First-principles data

CaCuSeF (P4/nmm) by hybrid DFT (HSE06) => theoretical smallest valence-to-conduction band separation at the same k-point 2.52 eV, theoretical E_g^SOC 2.47 eV
RbPuTeBr2 (Cmcm) by r2SCAN+rVV10 => theoretical smallest valence-to-conduction band separation at the same k-point 0.30 eV, theoretical E_g^SOC 0.00 eV
AgSbS2 (P2/c) by hybrid DFT (HSE06) => theoretical smallest valence-to-conduction band separation at the same k-point 1.29 eV, theoretical E_g^SOC 1.20 eV, theoretical smallest direct gap including spin–orbit coupling (SOC) 1.25 eV; vs measured: AgSbS2 (miargyrite, monoclinic, Cc): band gap = 1.72 eV (powder, diffuse reflectance spectroscopy)
CaTmCuSe2S (Cmcm) by hybrid DFT (HSE06) (remark: 4f levels left out) => theoretical smallest valence-to-conduction band separation at the same k-point 2.31 eV
Sr3MnSi2O8 (P-3m1) by r2SCAN+U => theoretical smallest valence-to-conduction band separation at the same k-point 4.10 eV
TlAg2InTe4 (I-4) by hybrid DFT (HSE06) => theoretical smallest valence-to-conduction band separation at the same k-point 0.47 eV, theoretical E_g^SOC 0.22 eV, theoretical smallest direct gap including spin–orbit coupling (SOC) 0.22 eV
WSeS (P-3m1) by hybrid DFT (HSE06) => theoretical smallest valence-to-conduction band separation at the same k-point 1.22 eV, theoretical E_g^SOC 0.96 eV, theoretical smallest direct gap including spin–orbit coupling (SOC) 0.96 eV; vs measured: WSeS (P3m1): optical gap = 1.9 eV (film, 1 layer, 0 K, photoluminescence); WSeS (alloy, P63/mmc): optical gap = 1.77 eV (1 layer, micro-photoluminescence peak)
PbBiO2I (Cmcm) by hybrid DFT (HSE06) => theoretical smallest valence-to-conduction band separation at the same k-point 3.36 eV, theoretical E_g^SOC 2.48 eV, theoretical smallest direct gap including spin–orbit coupling (SOC) 2.83 eV; vs measured: PbBiO2I (alloy, I4/mmm): band gap = 2.2 eV (absorption edge in diffuse reflectance at ambient pressure)
CaPbF6 (Fm-3m) by hybrid DFT (HSE06) => theoretical smallest valence-to-conduction band separation at the same k-point 5.99 eV, theoretical E_g^SOC 6.01 eV, theoretical smallest direct gap including spin–orbit coupling (SOC) 6.01 eV
BaAl2(P2O7)2 (P-1) by GW (G0W0@r2SCAN) => theoretical smallest valence-to-conduction band separation at the same k-point 9.20 eV, VBM quasiparticle weight Z 0.82, renormalisation factor Z at the conduction-band minimum 0.88, theoretical E_g^SOC 9.12 eV, theoretical smallest direct gap including spin–orbit coupling (SOC) 9.21 eV
Y3PO3 (C2/m) by hybrid DFT (HSE06) => theoretical smallest valence-to-conduction band separation at the same k-point 2.28 eV, theoretical E_g^SOC 2.10 eV
C6H5NO4S (P21/c) by r2SCAN+rVV10 => theoretical smallest valence-to-conduction band separation at the same k-point 2.59 eV
Rb2NaNpSe4 (P2/m) by hybrid DFT (HSE06) => theoretical smallest valence-to-conduction band separation at the same k-point 0.99 eV
Heusler Ru2HfSn (Fm-3m) by hybrid DFT (HSE06) => theoretical smallest valence-to-conduction band separation at the same k-point 0.40 eV, theoretical E_g^SOC 0.33 eV, theoretical smallest direct gap including spin–orbit coupling (SOC) 0.37 eV
YbZnF4 (P21/c) by hybrid DFT (HSE06) => theoretical smallest valence-to-conduction band separation at the same k-point 0.28 eV
CsRb3K2I6 (C2/m) by hybrid DFT (HSE06) => theoretical smallest valence-to-conduction band separation at the same k-point 4.92 eV, theoretical E_g^SOC 4.58 eV, theoretical smallest direct gap including spin–orbit coupling (SOC) 4.58 eV
n = 3 Ruddlesden–Popper Sr4Ti3O10 by GW (G0W0@r2SCAN) => theoretical smallest valence-to-conduction band separation at the same k-point 4.10 eV, VBM quasiparticle weight Z 0.74, renormalisation factor Z at the conduction-band minimum 0.75, theoretical E_g^SOC 3.67 eV, theoretical smallest direct gap including spin–orbit coupling (SOC) 4.08 eV; vs measured: Sr4Ti3O10 (I4/mmm): band gap = 3.39 eV (film, 49.3 nm, in the basal plane, ellipsometry and reflectivity)
RbGeB3O7 (Pna21) by DFT (r2SCAN) => theoretical smallest valence-to-conduction band separation at the same k-point 5.49 eV
KCuFeBr5 (P1) by r2SCAN+U+rVV10 => theoretical smallest valence-to-conduction band separation at the same k-point 0.54 eV
La3Te4Br (Pnma) by hybrid DFT (HSE06) => theoretical smallest valence-to-conduction band separation at the same k-point 0.48 eV, theoretical E_g^SOC 0.28 eV, theoretical smallest direct gap including spin–orbit coupling (SOC) 0.28 eV
NaTlInCl3 (P21/m) by hybrid DFT (HSE06) => theoretical smallest valence-to-conduction band separation at the same k-point 1.28 eV, theoretical E_g^SOC 1.16 eV, theoretical smallest direct gap including spin–orbit coupling (SOC) 1.16 eV
BaGe7N10 (Pc) by hybrid DFT (HSE06) => theoretical smallest valence-to-conduction band separation at the same k-point 3.92 eV, theoretical E_g^SOC 3.83 eV
Cs2NbBr6 (Fm-3m) by hybrid DFT (HSE06) => theoretical smallest valence-to-conduction band separation at the same k-point 1.59 eV
monoclinic LuNiO3 by hybrid DFT (HSE06) => theoretical smallest valence-to-conduction band separation at the same k-point 1.41 eV
CeCdPN (R-3m) by DFT (r2SCAN) => theoretical smallest valence-to-conduction band separation at the same k-point 0.71 eV
BaCa2Y6O12 (P-6) by hybrid DFT (HSE06) => theoretical smallest valence-to-conduction band separation at the same k-point 4.59 eV, theoretical E_g^SOC 4.58 eV
At2Cl (C2) by hybrid DFT (HSE06) => theoretical smallest valence-to-conduction band separation at the same k-point 2.21 eV, theoretical E_g^SOC 1.14 eV, theoretical smallest direct gap including spin–orbit coupling (SOC) 1.43 eV
NaNbSeS (P63mc) by DFT (r2SCAN) => theoretical smallest valence-to-conduction band separation at the same k-point 1.42 eV
KPb2CrBr8 (P2/m) by r2SCAN+U+rVV10 => theoretical smallest valence-to-conduction band separation at the same k-point 1.62 eV, theoretical E_g^SOC 1.53 eV
TlHoF6 (R-3) by hybrid DFT (HSE06) (remark: 4f levels left out) => theoretical smallest valence-to-conduction band separation at the same k-point 6.50 eV, theoretical E_g^SOC 6.04 eV, theoretical smallest direct gap including spin–orbit coupling (SOC) 6.50 eV
BaPH (R3m) by DFT (r2SCAN) => theoretical smallest valence-to-conduction band separation at the same k-point 1.49 eV
AuC3NH5Cl (P21/m) by hybrid DFT (HSE06) => theoretical smallest valence-to-conduction band separation at the same k-point 4.57 eV, theoretical E_g^SOC 4.20 eV, theoretical smallest direct gap including spin–orbit coupling (SOC) 4.38 eV